First-principles data

Experiment gives SrY2O4 (Pnma) a band gap of 6.1 eV (vacuum-ultraviolet reflectance). Calculations on rhombohedral SrY2O4 (R3m, rhombohedral) with HSEsol yield a calculated bandgap energy of 5.13 eV.

Calculations on rhombohedral MnCo2Al4 (R-3m, rhombohedral) with HSE yield a calculated bandgap energy of 0.00 eV.

With HSE, we obtain for MgSn3O7 (P-1) a calculated bandgap energy of 3.33 eV.

With HSE, we obtain for AgScHfSe2S2 (P4122) a calculated bandgap energy of 1.60 eV.

Measurements on Ga3AlN4 (alloy, P63mc) find a band gap of 3.95 eV (film, 106 nm, 300 K, spectroscopic ellipsometry). With HSE, we obtain for Ga3AlN4 (Amm2) a calculated bandgap energy of 3.55 eV.

With DD-r2SCANH with spin-orbit coupling, we obtain for Zn3Se2S (Cmc21) a calculated bandgap energy of 3.20 eV.

Calculations on Mg2Cd3TeSe4 (I-4m2) with G0W0 with spin-orbit coupling yield a calculated bandgap energy of 2.34 eV.

Calculations on Zn2Ga2S5 (P1) with HSE yield a calculated bandgap energy of 2.77 eV.

Calculations on Ca3(BO3)2 (R-3c) with HSE yield a calculated bandgap energy of 6.75 eV.

Calculations on SrSnN2 (R-3m) with HSE yield a calculated bandgap energy of 2.24 eV.

Calculations on tetragonal Sr3Cu2Sc2O5Te2 (I4/mmm, tetragonal) with HSE yield a calculated bandgap energy of 2.78 eV.

Experimentally, Se0.5Te0.5 (alloy, P3121) has an optical gap of 0.75 eV (approximate, nominal composition, optical absorption). Calculations on trigonal TeSe (P3121, trigonal) with HSE yield a calculated bandgap energy of 1.02 eV.

Calculations on Mg3Hg4Si3S13 (P-43n) with HSE yield a calculated bandgap energy of 1.95 eV.

Calculations on hexagonal NaBC (P63/mmc, hexagonal) with r²SCAN yield a calculated bandgap energy of 1.09 eV.

Calculations on orthorhombic AgScS2 (Pnma, orthorhombic) with r²SCAN yield a calculated bandgap energy of 1.63 eV.

With r2SCAN0, we obtain for monoclinic Lu6Sc5AlO18 (Cm, monoclinic) a calculated bandgap energy of 5.80 eV.

Calculations on rhombohedral Sr3La(BO3)3 (R-3, rhombohedral) with HSE yield a calculated bandgap energy of 5.56 eV.

Calculations on tetragonal CaCoNiSi2 (I-4m2, tetragonal) with r²SCAN yield a calculated bandgap energy of 0.00 eV.

Calculations on tetragonal ordered Hf0.5Ti0.5Fe (P4/mmm, tetragonal) with GGA-PBEsol yield a calculated bandgap energy of 0.00 eV.

With HSEsol, we obtain for tetragonal Zn2AuInTe4 (I-42m, tetragonal) a calculated bandgap energy of 1.05 eV.

Calculations on monoclinic CaCu2ZrO4 (P2/c, monoclinic) with DD-RSH-CAM with spin-orbit coupling yield a calculated bandgap energy of 4.61 eV.

Calculations on trigonal SnSbSe2I (P321, trigonal) with r2SCAN+rVV10 yield a calculated bandgap energy of 0.86 eV.

With PBE0, we obtain for rhombohedral CoAlO3 (R3c, rhombohedral) a calculated bandgap energy of 4.67 eV.

Calculations on cubic Li2CrO4 (Fd-3m, cubic) with HSE yield a calculated bandgap energy of 3.63 eV.